Computed values

- La<sub>2</sub>YNi<sub>9</sub> intermetallic (space group R-3m, rhombohedral), +3.38% shear strain between [0001] and [1-100]: GGA-PBEsol D(E) averaged from about 0.4 eV below to about 0.4 eV above E<sub>F</sub> 0.963 states/eV per atom, strain energy 2.481 meV/atom, τ 1.628 GPa
- Ta<sub>3</sub>VC<sub>2</sub>P<sub>2</sub> (space group P-3m1, trigonal): r2SCAN+SOC D(E) averaged from about 0.4 eV below to about 0.4 eV above E<sub>F</sub> 0.358 states/eV per atom
- C4MnNTe5 (space group C2/c): r2SCAN+D3(BJ) D(E) averaged from about 0.4 eV below to about 0.4 eV above E<sub>F</sub> 0.353 states/eV per atom, spin polarization near E<sub>F</sub> 1.27 %
- Co<sub>6</sub>HfTiNbSi<sub>6</sub> (space group Fmm2, orthorhombic): r2SCAN+rVV10 D(E) averaged from about 0.4 eV below to about 0.4 eV above E<sub>F</sub> 0.496 states/eV per atom
- Ag<sub>4</sub>InGa intermetallic (space group Cmcm, orthorhombic): r²SCAN D(E) averaged from about 0.4 eV below to about 0.4 eV above E<sub>F</sub> 0.227 states/eV per atom
- Sc<sub>4</sub>Mn<sub>2</sub>Fe<sub>2</sub>Si<sub>3</sub>Ge (space group Pm, monoclinic), -1.5% biaxial strain in the (010) plane: HSE12 D(E) averaged from about 0.4 eV below to about 0.4 eV above E<sub>F</sub> 0.271 states/eV per atom, spin polarization near E<sub>F</sub> -41.78 %, max. atomic spin moment m<sub>s</sub> 4.028 μ_B
- Ti7Mo6 (space group R-3m), -0.75% biaxial strain in the (0001) plane: OFR2 D(E) averaged from about 0.4 eV below to about 0.4 eV above E<sub>F</sub> 1.069 states/eV per atom
- Ti<sub>2</sub>Pt<sub>3</sub>S<sub>3</sub>Se<sub>7</sub> (space group P3m1, trigonal), at 2 GPa: r2SCAN+D3(BJ) D(E) averaged from about 0.4 eV below to about 0.4 eV above E<sub>F</sub> 0.249 states/eV per atom
- LaCoNb<sub>2</sub>O<sub>7</sub>Br (space group P4/mmm, tetragonal), +0.75% biaxial strain in the (001) plane: AM05 D(E) averaged from about 0.4 eV below to about 0.4 eV above E<sub>F</sub> 0.390 states/eV per atom, spin polarization near E<sub>F</sub> -76.00 %, max. atomic spin moment m<sub>s</sub> 2.509 μ_B
- Fe<sub>7</sub>Pt<sub>2</sub>Co<sub>5</sub> intermetallic (space group P4/mmm, tetragonal), at 6 GPa: GGA-PBEsol D(E) averaged from about 0.4 eV below to about 0.4 eV above E<sub>F</sub> 0.853 states/eV per atom, spin polarization near E<sub>F</sub> -49.55 %, max. atomic spin moment m<sub>s</sub> 2.719 μ_B
- Au<sub>12</sub>Zn<sub>3</sub>Cu intermetallic (space group Im-3m, cubic), -1.2% biaxial strain in the (001) plane: r²SCAN (remark: doubtful: the k-mesh, or the interpolation on it, may be too coarse) D(E) averaged from about 0.4 eV below to about 0.4 eV above E<sub>F</sub> 0.306 states/eV per atom
- Y<sub>5</sub>Ti<sub>3</sub>N<sub>8</sub> (yttrium titanium nitride) (space group I4/mmm, tetragonal), C2/m order with 58% unlike pairs: r²SCAN D(E) averaged from about 0.4 eV below to about 0.4 eV above E<sub>F</sub> 0.277 states/eV per atom, relative energy vs. R-3m ordering 72.07 meV/atom
- ZrCu<sub>4</sub>Al<sub>8</sub> intermetallic (space group I4/mmm, tetragonal): GGA-PBEsol D(E) averaged from about 0.4 eV below to about 0.4 eV above E<sub>F</sub> 0.346 states/eV per atom, Hill-averaged shear modulus G<sub>H</sub> 63.83 GPa, polycrystalline Young's modulus (Hill) 162.8 GPa, second-order elastic constant C<sub>11</sub> 201.7 GPa, second-order elastic constant C<sub>12</sub> 91.84 GPa, second-order elastic constant C<sub>13</sub> 69.65 GPa
- Nb<sub>4</sub>W<sub>2</sub>Si<sub>3</sub>Ge (space group Immm, orthorhombic): SOGGA D(E) averaged from about 0.4 eV below to about 0.4 eV above E<sub>F</sub> 0.605 states/eV per atom
- Y<sub>3</sub>Sc<sub>2</sub>SiTe<sub>5</sub> (space group C2/m, monoclinic), +1.6% biaxial strain in the (010) plane: r²SCAN D(E) averaged from about 0.4 eV below to about 0.4 eV above E<sub>F</sub> 0.321 states/eV per atom, strain energy 6.175 meV/atom, half-trace of the in-plane stress tensor (compression negative) 1.976 GPa
- Sn<sub>2</sub>Si<sub>5</sub>C<sub>6</sub>Ge (space group R3m, rhombohedral), at 2.5 GPa: SG4 D(E) averaged from about 0.4 eV below to about 0.4 eV above E<sub>F</sub> 0.099 states/eV per atom
- USb<sub>2</sub> (uranium antimonide) (space group P4/nmm, tetragonal), +1.5% uniaxial strain along [110]: HSE D(E) averaged from about 0.4 eV below to about 0.4 eV above E<sub>F</sub> 0.326 states/eV per atom, max. atomic spin moment m<sub>s</sub> 2.030 μ_B [experiment: unstrained USb2 (P4/nmm): ordered moment 1.88 μB (for U)]
- TiCo<sub>6</sub>Ge<sub>6</sub> (titanium cobalt germanide) (space group P6/mmm, hexagonal), -3% uniaxial strain along [11-20]: mBEEF D(E) averaged from about 0.4 eV below to about 0.4 eV above E<sub>F</sub> 0.572 states/eV per atom
- UCo2Ge2 (space group P4/mmm): r2SCAN+SOC (remark: doubtful) D(E) averaged from about 0.4 eV below to about 0.4 eV above E<sub>F</sub> 0.718 states/eV per atom, max. atomic spin moment m<sub>s</sub> 2.114 μ_B, magnitude of the largest atomic orbital magnetic moment 1.198 μ_B
- Co<sub>3</sub>RuAg<sub>6</sub>Cu<sub>6</sub> intermetallic (space group Pm, monoclinic), +1% uniaxial strain along [100], other dimensions held: HSE D(E) averaged from about 0.4 eV below to about 0.4 eV above E<sub>F</sub> 0.290 states/eV per atom, spin polarization near E<sub>F</sub> -18.27 %, max. atomic spin moment m<sub>s</sub> 2.322 μ_B
- Pd<sub>5</sub>Ag<sub>2</sub>Cu<sub>2</sub>Sn<sub>3</sub> intermetallic (space group Imm2, orthorhombic), -1.2% uniaxial strain along [001]: HISS D(E) averaged from about 0.4 eV below to about 0.4 eV above E<sub>F</sub> 0.277 states/eV per atom
- URuB4 (space group Cmmm), +2% uniaxial strain along [001]: GGA-PBEsol D(E) averaged from about 0.4 eV below to about 0.4 eV above E<sub>F</sub> 0.947 states/eV per atom, strain energy 4.567 meV/atom, σ (uniaxial, tension positive) 7.223 GPa
- Y<sub>3</sub>ZnGa<sub>2</sub> intermetallic (space group I4/mmm, tetragonal), -1.5% biaxial strain in the (001) plane: GGA-PBEsol D(E) averaged from about 0.4 eV below to about 0.4 eV above E<sub>F</sub> 0.591 states/eV per atom, strain energy 3.176 meV/atom, half-trace of the in-plane stress tensor (compression negative) -1.345 GPa
- Zr4RuGa (space group P4/mcc): r²SCAN D(E) averaged from about 0.4 eV below to about 0.4 eV above E<sub>F</sub> 1.105 states/eV per atom
- CrNi2Al3 (space group P4/mmm): r²SCAN (remark: not the ground state) D(E) averaged from about 0.4 eV below to about 0.4 eV above E<sub>F</sub> 0.473 states/eV per atom, max. atomic spin moment m<sub>s</sub> 2.743 μ_B
- TaAg2Al2Ge (space group I4/mmm): HSE D(E) averaged from about 0.4 eV below to about 0.4 eV above E<sub>F</sub> 0.295 states/eV per atom
- Mg<sub>2</sub>In<sub>4</sub>AlZnSn<sub>4</sub> (space group I222, orthorhombic), -1.5% biaxial strain in the (010) plane: mBEEF D(E) averaged from about 0.4 eV below to about 0.4 eV above E<sub>F</sub> 0.360 states/eV per atom
- Ba<sub>4</sub>Sn<sub>2</sub>Sb<sub>5</sub> (barium tin antimonide) (space group P2/m, monoclinic), on the lattice of Ba4Sn2Bi5: r²SCAN D(E) averaged from about 0.4 eV below to about 0.4 eV above E<sub>F</sub> 0.424 states/eV per atom
- Mg3IrO6 (space group R-3), +2% biaxial strain in the (0001) plane: r²SCAN D(E) averaged from about 0.4 eV below to about 0.4 eV above E<sub>F</sub> 0.626 states/eV per atom, strain energy 6.106 meV/atom, half-trace of the in-plane stress tensor (compression negative) 4.686 GPa
- Sr<sub>2</sub>Ca<sub>2</sub>Sn<sub>3</sub>GeN<sub>4</sub> (space group Pm, monoclinic): DFT-LDA D(E) averaged from about 0.4 eV below to about 0.4 eV above E<sub>F</sub> 0.200 states/eV per atom
- FeNi<sub>8</sub>Au<sub>2</sub> intermetallic (space group C2/m, monoclinic), on the lattice of FeNi8Cu2: r²SCAN D(E) averaged from about 0.4 eV below to about 0.4 eV above E<sub>F</sub> 0.804 states/eV per atom, spin polarization near E<sub>F</sub> -65.08 %, max. atomic spin moment m<sub>s</sub> 3.003 μ_B
- Al<sub>8</sub>AsPS<sub>4</sub> (space group Amm2, orthorhombic): r²SCAN D(E) averaged from about 0.4 eV below to about 0.4 eV above E<sub>F</sub> 0.206 states/eV per atom